TbCd3 (P63/mmc): theory against experiment

Volume
- expt.: 23.12 Å³/atom (diffraction)
- calculated, r²SCAN: 23.17 Å³/atom